First-principles data

With DFT-PBEsol, we obtain for a neutral Te vacancy (site 2 of 2) in WMoS3Te (space group P3m1) (supercell of 36 atoms) a computed HOMO-LUMO gap of 0.000 eV.
With PET-OMat-S (machine-learned potential), we obtain for the neutral H interstitial in BeGeAs2 (space group P3m1) (relative to the pure elements, supercell of 36 atoms) a defect formation energy of 0.57 eV.
Calculations on a (11-20) surface slab of AlBN2 (~7 Å slab cut parallel to {110} of the cubic parent structure, with Sc occupying the outermost Al sites) with optB88-vdW (remark: doubtful) yield a computed E_g (direct) of 1.453 eV.
With MEAM (force field), we obtain for the (100) MnFe5 surface (space group P2/m) (thickness t = 7.2 Å) a surface energy of 2.32 J m-2.
Calculations on the (100) Ag2InGaSe4 surface (space group I-4) (thickness t = 6.0 Å) with PBE+D3 yield a computed energy gap of 0.69 eV. When bulk AgGa0.5In0.5Se2 (alloy, I-42d) is measured, the band gap is 1.4 eV (optical transmission edge).
Calculations on O-site N (site 1 of 3) in TiV3O8 (space group Cmmm) (1 out of 16) with DFT-r2SCAN yield a mean density of states in a window of roughly ±0.4 eV centred on E_F of 0.257 states/eV per atom, a spin polarization near E_F of 98.32 %, a net spin magnetisation per cell of 5 μ_B and a maximum atom-resolved spin moment of 1.067 μ_B.
With GFN1-xTB (tight binding), we obtain for a neutral S vacancy (site 4 of 4) in TaW3S8 (space group Pmm2) (24-atom cell) a mean density of states in a window of roughly ±0.4 eV centred on E_F of 0.257 states/eV per atom.
With WC, we obtain for the (0001) hexagonal close-packed Ru surface (thickness t = 8.5 Å) (remark: doubtful: it includes the strain energy of another functional's geometry) a surface energy of 3.04 J m-2.
Calculations on a nanosheet of Zn3SiSe (space group P3m1) (3 monolayers) with DFT (LDA) yield a computed energy gap of 0.00 eV.
Calculations on Pt2Pd2GeSi3 (space group Pm) with PET-OMAD-S (machine-learned potential) yield a ΔH_f of -0.64 eV per atom.
With HSE06@PBE, we obtain for the (110) thortveitite-type Mg2As2O7 surface (thickness t = 5.2 Å) a computed energy gap of 5.01 eV.
Calculations on a nanosheet of ordered AlSe0.5S0.5 (space group P63mc) (1 layer thick) with PBE+D3(BJ) (remark: doubtful) yield a m_e* of 0.55 m0.